## chalcopyrite AgGaSe<sub>2</sub> (I-42d)
r2SCAN+D4 results
isotropic shear modulus: 16.1 GPa
isotropic Young's modulus: 44.4 GPa
isotropic Poisson's ratio: 0.376
elastic constant C11: 78.7 GPa
elastic constant C12: 52.1 GPa
elastic constant C13: 52.2 GPa
experiment: C11 = 80.1 GPa (inelastic neutron scattering), C12 = 51.6 GPa (inelastic neutron scattering), C13 = 52.6 GPa (inelastic neutron scattering)

## PbF2 (Fm-3m)
r2SCAN, Reuss's bound at 300 K results
bulk modulus: 68 GPa
experiment: bulk modulus = 61.1 GPa (cubic, 300 K)

## Na1 S2 Yb1 (R-3m)
DFT (PBE) results
volume: 22.6 Å³ per atom
experiment: volume = 22.07 Å³/atom (diffraction)

## B2 LaMg (Pm-3m)
LAK results
lattice constant a: 4.040 Å
experiment: a = 3.96 Å (CsCl type, 298 K)